Computed values

[r²SCAN] Ti6Si2B (P-62m, #189): density = 4.48 g/cm³, energy above competing phases = -20 meV/atom, cohesive energy = 5.54 eV/atom, states at Fermi level = 0.52 per eV per atom
[evGW0] PdIBr (I-4, #82): calculated band gap = 1.91 eV
[r2SCAN+rVV10] Ta2SbAs (P-6m2): density = 12.25 g/cm³, energy above competing phases = 125 meV/atom, cohesive energy = 5.95 eV/atom, states at Fermi level = 0.16 per eV per atom
[DD-RSH-CAM] sillimanite (Al2SiO5) (Pnma, #62): calculated band gap = 9.55 eV [expt.: band gap 9.1 eV (single crystal, XPS valence edge plus core-level electron energy loss onset)]
[r2SCAN+rVV10] HfNbWO6(AsO4) (P2): formation energy = -2.47 eV/atom
[HSE] calcium copper tin oxide CaCu2SnO4 (C2/m, #12): calculated band gap = 2.03 eV
[HSE] CaB3O6H (Pna21, #33): calculated band gap = 7.55 eV
[r²SCAN] intermetallic Ta2Ru4ZnSn (101) surface (I41/amd, #141): surface energy = 2.70 J/m2
[r²SCAN] ZrN (P63/mmc): phonon-limited resistivity at 300 K along the best direction in r2SCAN = 18.28 μΩ cm, ratio of the highest to the lowest resistivity by direction in r2SCAN = 2.63, phonon-limited resistivity at 77 K by Ziman's formula = 2.13 μΩ cm, rise of the phonon-limited resistivity with temperature at 300 K in r2SCAN = 0.458 % per K, Drude lifetime of the electrons at 300 K in r2SCAN = 29.0 fs, plasma energy in r2SCAN = 2.33 eV [expt.: ZrN (Fm-3m): plasma energy 7.35 eV (film, 295 K, Drude-Lorentz fit to published optical spectra)]
[r²SCAN] lithium vanadium oxide Li2VO2 (P-3m1, #164): formation energy = -2.07 eV/atom
[r2SCAN, with a whole hole] delafossite CoCuO2 (R-3m, #166), element: O, hole: whole: first inflection of the O K edge with a whole hole = 531.0 eV, first peak of the O K edge with a whole hole = 531.5 eV, cross-section at the first peak of the O K edge with a whole hole = 1.536 Mb, tallest peak of the O K edge with a whole hole = 531.5 eV
[r2SCAN+rVV10] tin arsenide SnAs2 (Pbam, #55): bulk modulus = 24 GPa
[r²SCAN] intermetallic PdCu6Zn (111) surface (Fm-3m, #225): surface energy = 1.46 J/m2
[r2SCAN+U] bismuth manganese titanium oxide Bi2MnTiO6 (Pm, #6): calculated least direct gap = 1.81 eV
[HSE] ZnAgSi3AsP4 (P1, #1), temperature: 300, grain: 50: lattice thermal conductivity in its best direction at 300 K by the Boltzmann equation in HSE06 = 11.66 W/(m K), mean lattice thermal conductivity with one isotope of each element at 300 K by the Boltzmann equation in HSE06 = 11.21 W/(m K), share of the heat-carrying phonons' scattering that is by four-phonon collisions at 300 K by the Boltzmann equation in HSE06 = 6.4 %, free path beyond which half of the heat is carried at 300 K by the Boltzmann equation in HSE06 = 377.3 nm, lattice thermal conductivity along a at 300 K by the Boltzmann equation in HSE06 = 10.67 W/(m K), lattice thermal conductivity along b at 300 K by the Boltzmann equation in HSE06 = 11.55 W/(m K)
[r²SCAN] gadolinium titanium oxide Gd2Ti2O7 (Fd-3m, #227), (110) facet: surface energy = 1.24 J/m2
[HSE] Mg2Eu3Sr3Si4O16 (P2/c, #13): calculated band gap = 3.00 eV
[r²SCAN] intermetallic Fe4NiRh (P3m1, #156): shear modulus = 80 GPa, Young's modulus = 209 GPa
[r2SCAN+rVV10] Mo2C8O2NCl4 (Amm2, #38): formation energy = -0.67 eV/atom
[r²SCAN] ordered Hg0.5Zn0.5I2 (I-4, #82): bulk modulus = 8 GPa
[r²SCAN] ScIr2In (Fm-3m): volume = 16.5 Å³/atom
[GGA-PBEsol] intermetallic DyRhZn2 (111) surface (Fm-3m, #225) (remark: perhaps lowered by a distortion): surface energy = 1.08 J/m2
[r2SCAN+rVV10] delafossite RhCuO2: magnetic moment = 0.00 μB/atom
[HSE] magnesium indium gallium oxide MgIn2Ga2O7 (P63mc, #186): calculated band gap = 3.46 eV
[r²SCAN] samarium aluminum carbide SmAl2C2 (Pnma, #62): width of the hyperbolic range of photon energy = 0.00 eV, chroma C* = 13, lightness L* = 57, redness a* = -4, yellowness b* = -12, least plasma energy over polarisations = 2.48 eV
[DD-r2SCANH with spin-orbit coupling] KYCd2Te4 (P-3m1): excess of the least direct gap over the band gap by DD-r2SCANH = 0.03 eV
[r2SCAN, with independent particles] strontium gold silicide Sr2AuSi3 (Pmma, #51): film's extinction coefficient k at 365 nm = 2.28, film's refractive index n at 365 nm = 2.73
[HSEsol] ScPSe4 (C2/m, #12): magnetic moment = 0.00 μB/atom
[r2SCAN+rVV10] Hg2SbOF6 (Fd-3m): density = 7.49 g/cm³, energy above competing phases = 25 meV/atom, cohesive energy = 3.14 eV/atom, states at Fermi level = 0.02 per eV per atom
[r2SCAN+rVV10] beta-Mg3As2 (10-11) surface (P-3m1, #164): surface energy = 0.68 J/m2
[r²SCAN] CsRh5S8 (C2/m): shear modulus = 37 GPa, Young's modulus = 96 GPa
[Boltzmann equation in PET-MAD, on a structure that the potential relaxed and DFT didn't] PbBa2Si3O9 (P-1, #2), temperature: 300: share of the lattice thermal conductivity that is tunnelling between modes at 300 K by the Boltzmann equation in a learned potential = 21.68 %, share of the heat-carrying phonons' scattering that is by four-phonon collisions at 300 K by the Boltzmann equation in a learned potential = 9.0 %, free path beyond which half of the heat is carried at 300 K by the Boltzmann equation in a learned potential = 11.2 nm, lattice thermal conductivity along a at 300 K by the Boltzmann equation in a learned potential = 1.32 W/(m K), lattice thermal conductivity along b at 300 K by the Boltzmann equation in a learned potential = 0.99 W/(m K), lattice thermal conductivity along c at 300 K by the Boltzmann equation in a learned potential = 1.14 W/(m K)